DFT results

Crystal & Symmetry & Theory & Result & expt. \\
\hline
MgSiY & #139 & r2SCAN meta-GGA & bulk modulus 73 GPa & - \\
RbPt4P & P3m1 & r2SCAN meta-GGA & energy of formation -0.15 eV/atom & - \\
Na5LiSi2O7 & P1 & HSE06 hybrid DFT & theoretical band gap 5.04 eV & - \\
La$_2$MoO$_6$ & #12 & HSE06 hybrid DFT & theoretical least direct gap 2.66 eV & La2MoO6 (I-42m): band gap = 3.65 eV (powder, absorption edge from reflection spectrum) \\
GdRh$_2$Si$_2$ & #139 & r2SCAN+rVV10 & energy of formation -1.18 eV/atom & - \\
BiLaMn$_2$O$_6$ & #155 & r2SCAN meta-GGA & energy of formation -2.32 eV/atom & - \\
Fe$_3$Li$_4$O$_8$ & #212 & r2SCAN+U & energy of formation -1.72 eV/atom & - \\
RaAl2Te4 & Cccm & r2SCAN+rVV10 & net moment 0.00 μB/atom & - \\
Au$_2$Na$_2$Te$_3$Zn & #186 & r2SCAN meta-GGA & bulk modulus 34 GPa & - \\
beryllium aluminate (BeAl$_2$O$_4$) & #122 & r2SCAN meta-GGA & density 3.23 g/cm³; cohesive energy 6.33 eV/atom & BeAl2O4 (chrysoberyl, Pnma): density = 3.75 g/cm³ (natural mineral, spread 0.10) \\
Ge$_3$Ir$_2$Pt$_2$S$_5$ & #1 & r2SCAN meta-GGA & net moment 0.00 μB/atom & - \\
MoBe3 & R-3m & r2SCAN meta-GGA & energy of formation -0.26 eV/atom & - \\
Na3OCl & Pm-3m & DFT (PBE) & energy of formation -1.46 eV/atom & - \\
aluminum metaphosphate (AlP$_3$O$_9$) & #122 & DD-r2SCANH & excess of the least direct gap over the band gap by DD-r2SCANH 0.00 eV & - \\
RbTe$_4$Tl$_3$ & #5 & HSE06 hybrid DFT & theoretical least direct gap 0.46 eV & - \\
CaMn$_2$N$_2$ & #71 & r2SCAN meta-GGA & energy of formation -0.80 eV/atom & - \\
GaO$_{12}$Te$_3$Tl$_2$ & #166 & r2SCAN meta-GGA & density 6.80 g/cm³; cohesive energy 3.75 eV/atom; states at Fermi level 0.396 per eV per atom & - \\
O$_4$PtRh$_2$ & #14 & r2SCAN meta-GGA & energy of formation -0.70 eV/atom & - \\
Ba$_2$O$_6$PbPo & #12 & HSE06 hybrid DFT & energy of formation -1.73 eV/atom & - \\
FeLi$_3$O$_4$ & #65 & r2SCAN+U & net moment 0.00 μB/atom & - \\
radium azide (Ra(N$_3$)$_2$) & #11 & r2SCAN meta-GGA & density 4.23 g/cm³; energy above competing phases 25 meV/atom; cohesive energy 4.52 eV/atom & - \\
EuZnIn & P63/mmc & r2SCAN meta-GGA & volume 25.1 Å³/atom & - \\
Br$_3$Cu$_2$Rb & #63 & r2SCAN meta-GGA & energy of formation -0.92 eV/atom & - \\
Al$_4$PtSi$_2$Sr & #123 & DFT (PBE) & density 4.90 g/cm³; cohesive energy 4.31 eV/atom; states at Fermi level 0.26 per eV per atom & - \\